First-principles data

When In4Al3P4As3 (space group R3m) is calculated with PET-MAD-S 1.6 (machine-learned potential), the V/N is 24.5 Å³/atom.
We ran r²SCAN on luzonite (Cu$_{3}$AsS$_{4}$) and found that its V/N is 18.1 Å³/atom. Experimentally, Cu3AsS4 (Pmn21) has a volume of 18.37 Å³/atom (diffraction).
We ran MACE-MPA-0 (machine-learned potential) on TaW$_{2}$Si$_{6}$ (space group C222) and found that its V/N is 13.7 Å³/atom.
When RuGaGe (space group F-43m) is calculated with r²SCAN+rVV10, the V/N is 16.5 Å³/atom.
We ran GFN1-xTB (tight binding) on SnSiGe$_{2}$ (space group P3m1) (uniaxial [1$\bar{1}$00] strain of +3%) and found that its V/N is 25.8 Å³/atom.
We ran HSEsol on BaZn$_{3}$Ga (space group I4mm) and found that its V/N is 21.7 Å³/atom.
When rutile lead dioxide (uniaxial [100] strain of +0.75%) is calculated with r²SCAN+rVV10, the V/N is 14.2 Å³/atom. In experiments on unstrained PbO2 (P42/mnm), the volume is 13.87 Å³/atom (diffraction).
We ran SOGGA on β-brass (ZnCu) (space group Pm$\bar{3}$m) and found that its V/N is 12.2 Å³/atom. When it is measured, the volume is 12.77 Å³/atom (diffraction).
When hexagonal barium bromide (space group P$\bar{6}$2m) is calculated with r²SCAN, the V/N is 34.3 Å³/atom. Experimentally, BaBr2 (Pnma) has a volume of 33.90 Å³/atom (diffraction).
We ran PET-OMAD-S (machine-learned potential) on InGa$_{5}$Al$_{2}$Sb$_{8}$ (space group R3m) and found that its V/N is 29.4 Å³/atom.
When AgCu$_{2}$AsTe$_{4}$ (space group I$\bar{4}$2m) ((001) biaxial strain, ε = +1.6%) is calculated with r²SCAN, the V/N is 28.3 Å³/atom.
We ran MACE-MPA-0 (machine-learned potential) on LaCeIr$_{2}$Ga$_{6}$ (space group Amm2) and found that its V/N is 19.9 Å³/atom.
We ran GGA-PBEsol on BaIn$_{2}$TeSe$_{3}$ (space group C2) and found that its V/N is 31.8 Å³/atom.
When scandium niobate (ScNbO$_{4}$) (space group I4$_{1}$/amd) is calculated with HSE06, the V/N is 13.0 Å³/atom.
We ran GGA-PBEsol on BaRh2Sb2 (space group I4/mmm) and found that its V/N is 24.0 Å³/atom.
We ran PET-OMat-S (machine-learned potential) on Cs$_{2}$MoF$_{5}$ (space group P4/mmm) ((001) biaxial strain, ε = +0.75%) (remark: not the ground state) and found that its V/N is 25.0 Å³/atom.
We ran rVV10 on SnMo$_{4}$S$_{3}$Se$_{7}$ (space group P3m1) and found that its V/N is 21.4 Å³/atom.
When FePd3 (space group P4/mmm) is calculated with r²SCAN, the V/N is 14.4 Å³/atom.
When In$_{2}$AlBAs$_{4}$ (space group Amm2) is calculated with r²SCAN, the V/N is 23.0 Å³/atom.
We ran PET-MAD-S 1.6 (machine-learned potential) on Cs$_{2}$SnCl$_{3}$I (space group I4mm) and found that its V/N is 40.8 Å³/atom.
We ran WC on Al$_{2}$BP$_{3}$ (space group P3m1) (uniaxial [0001] strain of +3%) and found that its V/N is 17.8 Å³/atom.
When tetragonal silicon disulfide (space group I$\bar{4}$2d) ((001) biaxial strain, ε = -1.6%) is calculated with GGA-PBEsol, the V/N is 21.3 Å³/atom. Experiment gives unstrained SiS2 (I-42d) a volume of 21.34 Å³/atom (diffraction).
We ran optB88-vdW on Mg$_{2}$LaInSi (space group I4mm) and found that its V/N is 23.9 Å³/atom.
When graphite (C) (space group P63/mmc) is calculated with BEEF-vdW (remark: doubtful: it relaxed to a cell whose proportions differ from the given one's by over 8%), the V/N is 9.6 Å³/atom. Experiment gives it a volume of 8.82 Å³/atom (diffraction).